DFT results

[DFT (LDA)] GaSbNAs (Pmn21): cell volume per atom = 19.0 Å^3/atom
[HISS] Bi4Au3CuAg4 (I-42m): cell volume per atom = 22.0 Å^3/atom
[DFT-r2SCAN] InAsO4 (Cmcm): cell volume per atom = 13.1 Å^3/atom
[HSE12s+SOC] YHfAl (P4/nmm): cell volume per atom = 24.8 Å^3/atom
[PET-MAD-S 1.6 (machine-learned potential)] CaRbCsBr4 (I4mm): cell volume per atom = 40.4 Å^3/atom
[r2SCANh] macedonite (TiPbO3), +4.5% equibiaxial strain in (110): cell volume per atom = 14.0 Å^3/atom [experiment: unstrained TiPbO3 (P4mm): volume 12.68 Å³/atom (298 K, diffraction)]
[optB88-vdW] rock-salt InAs (Fm-3m): cell volume per atom = 24.4 Å^3/atom [experiment: InAs (F-43m): volume 27.79 Å³/atom (diffraction)]
[DFT-r2SCAN] Pb4PdPt (P4/mmm): cell volume per atom = 25.6 Å^3/atom
[DFT-HSE06] HgPbS2 (P-4m2), at 1 GPa: cell volume per atom = 30.0 Å^3/atom
[r2SCAN+SOC] Cu3Sc (Fm-3m): cell volume per atom = 13.9 Å^3/atom
[DFT-PBEsol] RhAl3S6 (R-3), +1.6% uniaxial strain along [0001]: cell volume per atom = 17.4 Å^3/atom
[DFT-PBEsol] Ga2PN (Pmc21): cell volume per atom = 15.3 Å^3/atom
[PET-OMAD-S (machine-learned potential)] CuCo2Nb (Fm-3m), +0.75% equibiaxial strain in (001): cell volume per atom = 12.1 Å^3/atom
[r2SCAN+rVV10] CaYAgIn (F-43m): cell volume per atom = 25.4 Å^3/atom
[PET-OMat-S (machine-learned potential)] WP4 (C2/m): cell volume per atom = 16.5 Å^3/atom
[PET-OMAD-S (machine-learned potential)] Sn3Pb7 (C2/m), -1% equibiaxial strain in (001): cell volume per atom = 28.7 Å^3/atom
[PET-OMat-S+D3(BJ) (machine-learned potential)] As2Se3 (C2/m), -3% strain applied along the [100] axis: cell volume per atom = 22.8 Å^3/atom [experiment: unstrained As2Se3 (C2/m): volume 23.13 Å³/atom (diffraction)]
[DFT-r2SCAN] Cu3Au-type Ir3Nb, +3% strain applied along the [111] axis: cell volume per atom = 15.1 Å^3/atom [experiment: unstrained Ir3Nb (Pm-3m): volume 14.72 Å³/atom (diffraction)]
[DFT-r2SCAN] AuPdO2 (P2/m): cell volume per atom = 13.8 Å^3/atom
[HSE12s+SOC] SnPtPdSc (F-43m): cell volume per atom = 17.5 Å^3/atom
[DFT-r2SCAN] Au2NbTaLa (I-4m2) (remark: doubtful): cell volume per atom = 21.9 Å^3/atom
[PET-OMAD-S (machine-learned potential)] FeB-type HfSi (Pnma): cell volume per atom = 16.7 Å^3/atom [experiment: volume 16.97 Å³/atom (diffraction)]
[DFT-HSE06] Sn7Se5Te2 (R-3m): cell volume per atom = 28.5 Å^3/atom
[DFT-HSE06] Zr2Na4Se3S3 (Cm): cell volume per atom = 23.7 Å^3/atom